Simulation summary

formula  space group  system  theory  remark  result  measured
IrCu2Al6  P2/m  at 16 GPa  r2SCAN meta-GGA  -  calculated band gap 0.00 eV  -
ScYAl2N4  #6  -  PET-MAD-S 1.6 (machine-learned potential)  -  formation energy from the elements -1.57 eV per atom  -
B2 AlRu  #221  -  r2SCAN meta-GGA  without LO-TO splitting  highest optical phonon frequency at Γ 325 cm-1  -
CrPO5  #85  using the MoPO5 cell parameters  vdW-DF-cx  -  total magnetic moment per atom 0.14 Bohr magnetons per atom  -
GaP (gallium(III) phosphide)  -  using the GaAs cell parameters  DFT-LDA  without LO-TO splitting  highest optical phonon frequency at Γ 324 cm-1  unstrained GaP (F-43m): highest zone-centre phonon = 364.8 cm⁻¹ (far-infrared ellipsometry)
Mg3Cd3S4Se2  #8  -  SevenNet-l3i5+D3(BJ) (machine-learned potential)  -  formation energy from the elements -1.01 eV per atom  -
CaMgF4  #123  under biaxial strain of -1% in the (100) plane  DFT (PBE)  -  calculated band gap 6.23 eV  -
rhombohedral sodium niobium oxide  #161  -  DFT (PBE)  doubtful  directionally averaged hole effective mass (harmonic mean) 2.930 m_0  -
LaYO3 (lanthanum yttriate)  #11  -  DFT (PBE)  -  calculated band gap 4.05 eV  -
SiO2 (silicon dioxide)  #180  -  DFT-LDA  doubtful: it includes the strain energy of another functional's geometry  formation energy from the elements -3.03 eV per atom  SiO2 (α): formation enthalpy = -910.7 kJ/mol (single crystal, 298.15 K, calorimetry)
TaNbW5Mo  R3m  -1.6% biaxial strain in the (0001) plane  r2SCAN meta-GGA  doubtful  electronic density of states near the Fermi level (within about 0.2 eV) 0.367 states/eV per atom  -
ZrSi5N8  #6  -  DFT (PBE)  -  CBM effective mass 1.16 m_0  -
wurtzite SiGe  #186  -  r2SCAN meta-GGA  -  isotropic aggregate VP 6.606 km/s; polycrystalline transverse sound velocity 4.025 km/s; Debye temperature derived from elastic moduli 476.8 K  -
Mg6STe5  Cm  -  PET-OMat-S (machine-learned potential)  -  atomic volume 32.3 Å3/atom  -
PtAgCu4  #8  -  EAM (force field)  without LO-TO splitting  highest optical phonon frequency at Γ 239 cm-1  -
MgBe3O4  #156  -  PBE+D3(BJ)  -  atomic volume 8.1 Å3/atom  -
WSTe  P-6m2  -  MACE-MPA-0 (machine-learned potential)  doubtful: it includes the strain energy of another functional's geometry  formation energy from the elements -0.35 eV per atom  -
TaAs  P63/mmc  -  DFT (PBEsol)  -  atomic volume 17.0 Å3/atom  -
CrBiMoSb3  #6  -1.2% [100] uniaxial strain  MACE-MPA-0 (machine-learned potential)  -  atomic volume 24.1 Å3/atom  -
TiSiO4 (titanium orthosilicate)  #186  under biaxial strain of -0.5% in the (0001) plane  rigid-ion Morse (force field)  -  total energy per atom referenced to zero strain 0.644 meV atom⁻¹; average in-plane normal stress (+ tensile, − compressive) -1.000 GPa  -
Sr2NiTeO6  I4/m  -  DFT (PBEsol)  -  formation energy from the elements -1.95 eV per atom  -
ZnIn2SnO6  #187  -  DFT (PBE)  -  atomic volume 13.3 Å3/atom  -
4H-SnS2  P63mc  -  DFT-LDA  doubtful: it includes the strain energy of another functional's geometry  total-energy difference E − E_Fd-3m -5.56 meV atom⁻¹  -
AlAsS2Se2  P-4  +2% uniaxial strain along [110]  PBE+D3(BJ)  doubtful: the differences between the cells may be largely numerical noise or rounding  directionally averaged hole effective mass (harmonic mean) 0.667 m_0  -